Computed values

With DD-RSH-CAM, we obtain for C6Cl4Ru2Te6 (C2/m) (at 2 GPa) a theoretical electronic band gap of 2.0 eV.
Calculations on FeNd2O6Rh (P4/mmm) with PBEsol yield a theoretical electronic band gap of 0.0 eV.
Calculations on RbSc5Te8 (C2/m) (+2% uniaxial strain parallel to [100]) with r²SCAN0 yield a theoretical electronic band gap of 2.0 eV.
With HSE06, we obtain for Ni2Pd9Te (P4/mmm) a theoretical electronic band gap of 0.0 eV.
Calculations on C14H8S2 (P2_1/c) (at 2 GPa) with HSE06+D3 yield a theoretical electronic band gap of 3.2 eV.
With r²SCAN+rVV10, we obtain for NbWTa2Te8 (Pmm2) a theoretical electronic band gap of 0.0 eV.
Calculations on S4Se2VZr2 (P3m1) (at 6 GPa) with r²SCAN+D3(BJ) yield a theoretical electronic band gap of 0.0 eV.
Calculations on Cd5Be3S7Te (Cm) (-1% uniaxial strain along [010]) with PBEsol yield a theoretical electronic band gap of 1.3 eV.
With LDA, we obtain for GeHgSr2 (Fm-3m) a theoretical electronic band gap of 0.0 eV.
Calculations on PS2 (C2) (keeping the AsS2 lattice) with HSE06+D3 yield a theoretical electronic band gap of 2.8 eV.
Calculations on In2Pt3 (P6_3/mmc) (-3% uniaxial strain parallel to [1-100]) with MS1 yield a theoretical electronic band gap of 0.0 eV. Measurements on unstrained In2Pt3 (P63/mmc) find a band gap of 0 eV (a metal, no gap).
Calculations on Al2SSe2 (P-3m1) with HSE03 yield a theoretical electronic band gap of 1.0 eV.